DFT results

Formula; Space group; Case; Functional; Remark; Computed smallest valence-to-conduction band gap at the same k-point [eV]; expt.
CuGaSSe; Cc, no. 9; -; GGA-PBE; -; 0.303; CuGaSSe (I-42d): band gap = 2.08 eV (experimental value quoted from Samanta)
SrTiN₂; P4/nmm, no. 129; at a pressure of 15 GPa; r²SCAN; -; 1.027; SrTiN2 (P4/nmm) at ambient pressure: band gap = 1.63 eV (polycrystal, optical absorption edge)
TeMoO₆; Cmcm, no. 63; -; HSE06@PBE; doubtful: the step to a band edge, which was taken from another method's bands, may not hold here; 1.715; -
Sb₂Te₃; -; 2D form; GGA-PBE; -; 0.920; -
half-Heusler LuNiBi; F-43m; -; r²SCAN; -; 0.450; -
Li₂TaSbN₄; C2/m, no. 12; -; LDA; -; 0.896; -
KMgBi; P4/nmm, no. 129; -; PBE0; -; 1.633; band gap = 0.02 eV (single crystal, 5.2 K, scanning tunnelling spectroscopy)
K2Na3Cl5; I4/mmm; -; r²SCAN; -; 5.639; -
InGa₃S₄; P3m1, no. 156; -; HSE06@PBE; -; 2.061; -
CO₂; P4₂/mnm, no. 136; -; GGA-PBEsol; -; 0.981; -
Pb₂SnZrO₆; P4/mmm, no. 123; -; LDA; -; 2.377; -
La₂ScAlO₆; Fm3̄m, no. 225; -; B3LYP; -; 5.056; -
Hf₃Si₃N₈; Imm2, no. 44; -; PW91; -; 2.058; -
Bi₂InSb₃Se₉; -; 2D form; PBE+D3(BJ); -; 0.986; -
cubic AlN; F4̄3m, no. 216; uniaxial strain ε = -1% along [001]; GW (G₀W₀@PBE); -; 5.407; AlN (F-43m): smallest direct gap = 5.93 eV (film, spectroscopic ellipsometry)
Pb4Zr2Sb2O13; Imm2; -2.4% uniaxial strain along [100]; rSCAN; -; 2.449; -
Tl₃NbSe₄; I4̄3m, no. 217; (110) plane strained biaxially by +1%; PW91; -; 2.093; -
wurtzite CdSe; P6₃mc, no. 186; at a pressure of 6 GPa; GGA-PBEsol; -; 0.755; CdSe (P63mc) at ambient pressure: band gap = 1.7 eV (300 K)
In₃GaTeSe₃; P3m1, no. 156; -; HSE06@PBE; -; 0.604; -
HfSiC₂; R3m, no. 160; -; GW (G₀W₀@PBE); -; 1.725; -
Hf₃N₂O₃; Cmcm, no. 63; uniaxial [001] strain of +2.25%, laterally clamped; r²SCAN; -; 3.844; -
Ca₄P₂O; I4/mmm, no. 139; shear strain of +3.38% between the [001] and [110] directions; GLLB-SC; -; 3.095; -
Ge₂SbAsTe₅; P3m1, no. 156; (0001) plane strained biaxially by +0.75%; GLLB-SC; -; 0.424; -
LuScO₃; P3m1, no. 156; -; WC; -; 3.928; -